Computed values

Calculations on InBN2 (P3m1, #156) (at 6 GPa) with GW (G0W0 from LDA) yield a calculated E_g of 1.61 eV. Calculations on chromium iron boride (CrFeB8) (P2/m, #10) (-3% [100] uniaxial strain) with MACE-MPA-0 (machine-learned potential) yield a mean atomic volume of 7.2 Å3/atom. With DFT (PBEsol), we obtain for Ge2BiSbTeSe4 (Cm, #8) (under biaxial strain of -3.6% in the (100) plane, other dimensions fixed) (remark: doubtful) an energy difference ΔE with respect to the unstrained lattice of 31.73 meV atom⁻¹. When CdSb (Pbca) is measured, the band gap is 0.48 eV (orthorhombic). With DFT (PBE), we obtain for CdSb (cadmium antimonide) (Pbca, #61) a calculated E_g of 0.00 eV. When Si2N2O (Cmc21) is measured, a = 8.843, b = 5.473, c = 4.835 Å (diffraction, on the paper's own axes). When unstrained Si2N2O (orthorhombic, Cmc21) is measured, the density is 2.81 g/cm³ (theoretical (full) density). Calculations on sinoite (disilicon dinitride oxide) (ε_biax = +1.2% in the (010) plane) with DFT (PBEsol) yield a lattice constant a of 9.038 Å, a unit cell dimension b of 5.489 Å, a unit cell dimension c of 4.926 Å, a ρ of 2.723 g/cm^3, a mean distance to the closest neighbouring atom of 1.678 Å and a d_min(O–first shell) of 1.639 Å. With DFT (PBE), we obtain for ordered Sn0.25Si0.75O2 (Imm2, #44) (remark: doubtful: it includes the strain energy of another functional's geometry) a total energy with respect to the Cmmm-ordered phase of 3.596 meV atom⁻¹. Calculations on platinum palladium titanium silicide (Pt2PdTiSi4) (Pm, #6) with WC (remark: doubtful: it includes the strain energy of another functional's geometry) yield a formation energy from the elements of -0.61 eV per atom. With DFT (r2SCAN), we obtain for manganese silver copper oxide (Mn9Ag2CuO16) (C222, #21) a maximum spin magnetic moment on a single atom of 4.450 μ_B.